Calculated properties

compound & space group & case & functional & remark & result & experimental value \\
\hline
tetragonal KTh$_{2}$O$_{2}$ & I4/mmm, tetragonal & - & r2SCAN+rVV10 & - & bulk modulus 24 GPa & - \\
tetragonal Y$_{2}$NH$_{3}$ & I-42d, tetragonal & - & DFT-r2SCAN & - & bulk modulus 85 GPa & - \\
orthorhombic Co$_{8}$OsO$_{4}$(SO$_{4}$)$_{7}$ & Cmm2, orthorhombic & - & r2SCAN+U & the magnetic order is undecided & net moment 0.2 μB/atom & - \\
trigonal K$_{3}$Si$_{2}$C$_{12}$ & P-3m1, trigonal & - & DFT-r2SCAN & - & energy of formation 0.0 eV/atom & - \\
orthorhombic HfV$_{5}$O$_{14}$ & Pca2$_{1}$, orthorhombic & - & r2SCAN+U & - & density 3.36 g/cm³; energy above competing phases 7 meV/atom & - \\
Sc3Te4 & I-43m & (100) surface & DFT-r2SCAN & - & adsorption energy of whole CO2 in r2SCAN -1.27 eV & - \\
monoclinic Ti$_{2}$VO$_{6}$ & C2/m, monoclinic & - & DFT-HSE06 & - & computed band gap 2.5 eV & - \\
orthorhombic Ti$_{3}$CuAu$_{2}$ & Pmma, orthorhombic & (001) surface plane & learned potential, on a structure that it relaxed and DFT didn't & - & adsorption energy of OH by a learned potential, on a structure that it relaxed and DFT didn't -1.95 eV; adsorption energy of CO by a learned potential, on a structure that it relaxed and DFT didn't -1.60 eV; adsorption energy of OH less that of CO by a learned potential, on a structure that it relaxed and DFT didn't -0.36 eV & - \\
monoclinic Tl$_{2}$Cd$_{2}$GaTa$_{3}$O$_{14}$ & C2/m, monoclinic & - & r2SCAN+rVV10 & - & bulk modulus 178 GPa & - \\
hexagonal Na$_{6}$WN$_{4}$ & P6$_{3}$mc, hexagonal & - & r2SCANh & - & net moment 0.0 μB/atom & - \\
LiAgSiS3 & C2221 & P on S's site & the study of a defect (r2SCAN, against HSE06's band edges, with one trapped carrier's self-interaction removed) & - & defect's formation energy in mid-gap, under the growth that favours it 1.33 eV & - \\
triclinic Sc$_{7}$In$_{3}$S$_{12}$ & P-1, triclinic & - & r2SCAN+rVV10 & - & density 3.59 g/cm³; energy above competing phases 24 meV/atom; cohesive energy 5.21 eV/atom & - \\
CdI2-type GeI2 & P-3m1 & - & DFT-HSE06 & - & computed band gap 2.7 eV & band gap = 2.59 eV (optical measurement) \\
monoclinic Ca$_{4}$Ga$_{4}$Al$_{2}$O$_{12}$(O$_{2}$) & Cm, monoclinic & - & DFT-HSE06 & - & computed least direct gap 4.46 eV; computed band gap with spin-orbit coupling 4.46 eV; density 3.22 g/cm³; energy above competing phases 20 meV/atom & - \\
triclinic Sr$_{8}$Sn$_{8}$HF$_{31}$ & P1, triclinic & - & DFT-HSE06 & - & computed band gap 4.5 eV & - \\
orthorhombic MgHf$_{2}$O$_{5}$ & Cmcm, orthorhombic & - & DFT-HSE06 & - & energy of formation -3.4 eV/atom & - \\
tetragonal Ti$_{4}$Ge$_{4}$BiSb$_{3}$ & P4/nmm, tetragonal & (001) surface plane, slab: large & DFT-r2SCAN & - & adsorption energy of F by r2SCAN -0.62 eV & - \\
Cs2Cu2SnSe2S2 & C2/m & - & r2SCAN+rVV10 & - & volume 27 Å³/atom & - \\
tetragonal Ca$_{5}$Pt$_{2}$ICl & I4/mcm, tetragonal & - & DFT-r2SCAN & - & density 4.89 g/cm³; cohesive energy 3.97 eV/atom; states at Fermi level 0.192 per eV per atom & - \\
Be3TaN3 & P63/mmc & - & DFT-r2SCAN & - & volume 8 Å³/atom & - \\
Mg3Cu2 & P4/mbm & - & DFT-r2SCAN & - & energy of formation 0.0 eV/atom & - \\
orthorhombic Sr$_{5}$Sn$_{2}$P$_{6}$ & Pbam, orthorhombic & - & DFT-r2SCAN & - & bulk modulus 48 GPa & - \\
monoclinic Li$_{4}$BaSrCaSi$_{2}$N$_{6}$ & C2, monoclinic & - & PBEsol ΔSCF, scaled to measurement & - & estimated energy of Ce³⁺'s lowest 4f-5d absorption 2.34 eV & - \\
Nd2Zr2O7 & Fd-3m & - & DFT-r2SCAN & - & density 6.31 g/cm³; energy above competing phases -27 meV/atom & density = 6270 kg/m³, or 6.27 g/cm³ \\
tetragonal RbPb$_{2}$I$_{4}$Br & I4/mcm, tetragonal & - & vdW-DF3-opt2 & - & volume 37 Å³/atom & - \\
Ge2TeO6 & P31m & - & r2SCAN+D4 & - & net moment 0.0 μB/atom & - \\
monoclinic Lu$_{2}$BiInS$_{6}$ & C2/m, monoclinic & (001) surface plane & r2SCAN+rVV10 & - & semilocal ionisation energy 6.70 eV; semilocal electron affinity 4.70 eV & - \\
Mo$_{5}$SiB$_{2}$ (T2) & - & - & DFT-r2SCAN & - & shear modulus 155 GPa; Young's modulus 393 GPa & shear modulus = 151 GPa (single crystal, isotropic average of single-crystal elastic constants), Young's modulus = 383 GPa \\
LiPdCuSn & F-43m & - & r2SCAN+rVV10 & - & density 8.21 g/cm³; energy above competing phases 50 meV/atom; cohesive energy 3.80 eV/atom; states at Fermi level 0.30 per eV per atom & - \\
tetragonal BeS$_{2}$O$_{7}$ & P-42$_{1}$m, tetragonal & - & r2SCAN+rVV10 & - & bulk modulus 39 GPa & - \\
triclinic CaGe$_{2}$O$_{5}$ & - & interstitial chlorine (Cl$_{\mathrm{i}}$) & r2SCAN, against HSE06's band edges & - & defect's donor level, below the conduction-band bottom 2.20 eV; defect's deepest level, from the nearer band edge 2.20 eV; defect's acceptor level, above the valence-band top 2.43 eV & - \\
tetragonal MgIn$_{2}$Se$_{4}$ & I-4, tetragonal & arsenic replacing selenium (As$_{\mathrm{Se}}$) & the study of a defect (r2SCAN+rVV10, along one configuration coordinate) & - & room-temperature width of the acceptor's emission band 0.36 eV; defect's Huang-Rhys factor 24.3 & - \\